According to PBEsol+U, monoclinic Mg5ZnO6 (magnesium zinc oxide) (C2/m, monoclinic) (shear strain of +4.5% between the [001] and [010] directions) has a calculated band gap of 3.95 eV. At the GFN1-xTB (tight binding) level, trigonal GeSi2 (P3m1, trigonal) shows a volume of 22.7 Å³/atom. At the DFT-r2SCAN level, orthorhombic LiTaO3 (lithium tantalum oxide) (Pnma, orthorhombic) shows a volume of 10.1 Å³/atom. In experiments on LiTaO3 (R3c), the volume is 10.56 Å³/atom (diffraction). At the PBE+D3(BJ) level, trigonal WVS2Se2 (P-3m1, trigonal) (fixed WMoS2Se2 cell) shows a density of states within about 0.4 eV of the Fermi level of 0.248 states/eV per atom, a spin polarisation near the Fermi level of -13.77 % and a largest spin moment on one atom of 0.796 μB. At the WC level, rhombohedral LiPd intermetallic (R-3m, rhombohedral) shows a formation energy of -0.41 eV/atom. According to PET-MAD-S 1.6 (machine-learned potential), 3C-SiC (F-43m, cubic) has an energy relative to the Cm structure of -674.3 meV/atom. According to r2SCAN+rVV10, trigonal Ga5AlSb6 (gallium aluminum antimonide) (P3m1, trigonal) (at a pressure of 6 GPa) (remark: doubtful) has an electron effective mass of 0.12 m_e. At the DFT-r2SCAN level, trigonal Sn5SiGe6 (P31m, trigonal) (shear strain of +4.5% between the [1-100] and [11-20] directions) shows a mean distance to the nearest neighbour of 2.538 Å, a shortest distance from Ge to its first shell of neighbours of 2.407 Å and a longest distance from Ge to its first shell of neighbours of 2.699 Å.